r2SCAN meta-GGA predicts that Mg3Hg2Se5 [C2] (remark: without LO-TO splitting) has a top optical phonon of 289 cm⁻¹. r2SCAN meta-GGA predicts that alumotantite (aluminum orthotantalate) (remark: without LO-TO splitting) has a top optical phonon of 870 cm⁻¹. HSE06+D3 predicts that rhombohedral HgCdTe2 [No. 160] (remark: without LO-TO splitting) has a top optical phonon of 155 cm⁻¹. In the lab, CdTiO3 (R-3) shows a highest zone-centre phonon of 694 cm⁻¹ (powder, Raman spectroscopy). HSE06 hybrid DFT gives ilmenite cadmium metatitanate (remark: without LO-TO splitting) a top optical phonon of 704 cm⁻¹. r2SCAN meta-GGA gives tetragonal Ba3In2O6 [No. 139] (remark: without LO-TO splitting) a top optical phonon of 566 cm⁻¹. r²SCAN+rVV10 predicts that orthorhombic magnesium metaborate (MgB2O4) [No. 60] (remark: without LO-TO splitting) has a top optical phonon of 1608 cm⁻¹. In experiments on Bi2WO6 (Pca21), the highest zone-centre phonon is 816 cm⁻¹ (orthorhombic Aurivillius, powder, 300 K, Raman). GGA-PBEsol gives orthorhombic bismuth tungsten oxide (Bi2WO6) [No. 29] (remark: without LO-TO splitting) a top optical phonon of 963 cm⁻¹. r2SCAN meta-GGA gives tetragonal RbAgO [No. 139] (remark: without LO-TO splitting) a top optical phonon of 500 cm⁻¹. Experiment gives BaWO4 (I41/a) a highest zone-centre phonon of 924 cm⁻¹ (scheelite, tetragonal, powder, Raman). r²SCANh gives tetragonal barium tungsten oxide (remark: without LO-TO splitting) a top optical phonon of 955 cm⁻¹. In the lab, Ba3V4O13 (C2/c) shows a highest zone-centre phonon of 967 cm⁻¹ (powder, nanostructure, Raman). r²SCANh predicts that monoclinic Ba3V4O13 [No. 15] (remark: without LO-TO splitting) has a top optical phonon of 991 cm⁻¹. HSEsol predicts that LiInSn2Se6 [Cc] (remark: without LO-TO splitting) has a top optical phonon of 280 cm⁻¹. HSEsol gives InSbTe3 [R3m] (remark: without LO-TO splitting) a top optical phonon of 175 cm⁻¹.